Within HSE06, CaAgZnSi2 (space group I-4m2) is found to have a theoretical Eg of 0.0 eV.
Within DD-RSH-CAM, LaAgMo2O8 (space group I-4) is found to have a theoretical Eg of 5.5 eV.
wolframite-type ScTaO4 (+0.75% (010) biaxial strain) was studied in HSE06 (remark: without LO-TO splitting), where its highest-frequency Γ mode without LO–TO splitting equals 833 cm⁻¹.
Within r²SCAN, Mg2CdZnTe4 (space group Pmm2) is found to have a lattice constant a of 4.515 angstrom, a unit-cell edge length b of 9.067 angstrom, a lattice constant c of 6.404 angstrom, a density of 4.667 g cm⁻³, an average nearest-neighbor distance of 2.732 angstrom and an average bond length from Te to its 4 closest atoms of 2.773 angstrom.
IrAsTe (space group Pmn21) was studied in LDA, where its atomic volume equals 20 Å3/atom.
Within GGA-PBEsol, CoZn2 (space group P-3m1) (remark: without LO-TO splitting) is found to have a highest-frequency Γ mode without LO–TO splitting of 257 cm⁻¹.
Within r²SCAN+D3(BJ), Ga3Al2N4Sb (space group R3m) (remark: doubtful: it includes the strain energy of another functional's geometry) is found to have an enthalpy of formation of -0.8 eV atom⁻¹.
Sr2ZnO2ClBr (space group I4mm) was studied in GGA-PBEsol, where its C13 equals 25.39 GPa, its C33 equals 43.90 GPa, its C44 equals 25.52 GPa, its Poisson's ratio (Voigt–Reuss–Hill average) equals 0.248, its longitudinal sound velocity vl (polycrystalline) equals 4.306 km/s and its isotropic aggregate VS equals 2.493 km/s.
Rh5Sn (space group Cmmm) was studied in PET-OMAD-S (machine-learned potential), where its atomic volume equals 14 Å3/atom.
Ga3PAsSb (space group Imm2) was studied in GGA-PBEsol, where its theoretical minimum direct energy gap equals 0.256 eV.
Within r²SCAN, β-WB (-1.2% [010] uniaxial strain) is found to have an atomic volume of 10 Å3/atom. As measured, unstrained WB (I41/amd) has a volume of 10.27 Å³/atom (diffraction).
Zr4GeSi (space group I422) was studied in HSE06, where its near-Fermi-level density of states (DOS, window half-width ≈ 0.4 eV) equals 0.423 states/eV per atom and its frequency of the highest optical mode at Γ in the computed cell equals 325.1 cm⁻¹.
Within r²SCAN, fergusonite LaNbO4 (space group C2/c) (+2.4% (001) biaxial strain) is found to have a maximum first-shell Nb–neighbour separation r_max of 1.869 angstrom.
ZrPtIn (space group F-43m) was studied in LDA, where its bulk modulus B0 equals 145 GPa.
Within HSE06, Mg4SnS3Se2 (space group Imm2) is found to have an atomic volume of 20 Å3/atom.
Within SCAN+rVV10, CsRb2InBr4 (space group P2/m) is found to have an enthalpy of formation of -1.8 eV atom⁻¹.